Computed values

At the DFT-r2SCAN level, W3MoC4 (Fmm2) shows a density of 13.89 g/cm³, an energy above competing phases of 1 meV/atom, a cohesive energy of 7.67 eV/atom and a states at Fermi level of 0.15 per eV per atom. At the r²SCAN+U level, InMnSm2O6 (P2_1/c) (remark: 4f moments left out; the magnetic order is undecided) shows a largest atomic moment of 3.36 μB, a magnetisation of 0.37 T and a lead of parallel spins over the best other order of 0.0 meV per magnetic atom. According to r²SCAN+rVV10, a ZnBiO2F(100) slab (P4mm) has a surface energy of 0.98 J/m2. According to DFT-r2SCAN, ordered Sc0.25Al0.75N (Cm) has a bulk modulus of 187 GPa. At the DFT-r2SCAN level, UPt7Hg2 (C2/m) shows a volume of 17.2 Å³/atom. At the r²SCAN+rVV10 level, a Ga4ZnCo2Ge(110) slab (P2) (no spin) shows a surface energy of 1.28 J/m2. At the DFT-HSE06 level, pyrophyllite dehydroxylate (Al2Si4O11) shows a calculated least direct gap of 6.13 eV. According to r²SCAN+U, Fe4CuLiO8 (P4_32_12) has a volume of 10.2 Å³/atom. At the DFT-r2SCAN level, wolframite-type NiMoO4 (P2/c) shows a magnetic moment of 0.00 μB/atom. At the DFT-r2SCAN level, a WTaY3La2O12(001) slab (C2) (remark: may be polar) shows a surface energy of 1.32 J/m2. At the DFT-r2SCAN level, WZrC2 (P6_3/mmc) shows a volume of 11.4 Å³/atom. According to DFT-r2SCAN, Al2AgNaO4 (Pc) has a magnetic moment of 0.00 μB/atom. At the DFT-r2SCAN level, NbCrInO7 (P3) shows an electronic permittivity by r2SCAN of 4.56. At the r²SCAN+rVV10 level, the neutral v_Sr defect in Ir2SrAs2 (P3_221) shows a change of the net moment by a vacancy of 0.00 μB. According to r²SCAN+rVV10, Ag2GeS3 (Cmc2_1) has a volume of 21.9 Å³/atom. When it is measured, the volume is 22.06 Å³/atom (diffraction). According to r²SCAN+rVV10, a BiNaTe2(10-11) slab (R-3m) has a surface energy of 0.47 J/m2. At the DFT-r2SCAN level, PtNi2Co3 (C2/m) shows a largest atomic moment of 2.00 μB, a magnetisation of 1.26 T, a size of the spin polarisation at Fermi level of 68 % and a lead of parallel spins over the best other order of 22 meV per magnetic atom. At the DD-r²SCANH with spin-orbit coupling level, ScCuSrS3 (Cmcm) shows a calculated band gap of 2.13 eV. Measurements on it find a band gap of 2.24 eV (powder, diffuse reflectance). At the DFT-r2SCAN level, Cs2La6Au3Te12 (Cmcm) shows a shear modulus of 12 GPa and a Young's modulus of 31 GPa. According to DFT-r2SCAN, NiScGe (Pnma) has a bulk modulus of 133 GPa. At the DFT-r2SCAN level, GdLa17O24Cl6 (P2/m) (remark: the magnetic order is undecided) shows a magnetic moment of 0.15 μB/atom. According to DFT-HSE06, Ba4Bi6O19 (I23) has a calculated band gap of 0.98 eV. At the DFT-HSE06 level, Zn2PCl (P-3m1) shows a magnetic moment of 0.00 μB/atom. At the DFT-r2SCAN level, Ti2ScN2 (R-3m) shows a formation energy of -1.70 eV/atom. At the r²SCAN+rVV10 level, IrRhBi2Se2 (P2_1) shows a density of 11.48 g/cm³, an energy above competing phases of -1 meV/atom and a cohesive energy of 4.40 eV/atom. At the r²SCAN, against HSE06's band edges level, the H_i defect in VAlO4 (P3_121) shows a defect's donor level, below the conduction-band bottom of 1.77 eV, a defect's deepest level, from the nearer band edge of 1.77 eV and a formation energy of interstitial H⁺ at the valence-band top, from H2 gas of -2.34 eV. At the r²SCAN+rVV10 level, a SnThTe3(001) slab (Pnma) shows a surface energy of 0.14 J/m2. At the r²SCAN+U level, infinite-layer FeSrO2 (P4/mmm) shows a volume of 13.9 Å³/atom. In experiments on it, the volume is 13.84 Å³/atom (diffraction). According to DFT-r2SCAN, a hexagonal GaHoO3(11-20) slab (P6_3cm) has a surface energy of 0.95 J/m2. According to DFT-r2SCAN, Ga2IrTa7 (P2/m) has a formation energy of -0.35 eV/atom. According to DFT-HSE06, Na5LiC6O12 (P1) has a calculated least direct gap of 5.07 eV. At the DFT-r2SCAN level, a Sr10O17As4(010) slab (P1) (remark: may be polar) shows a surface energy of 0.75 J/m2.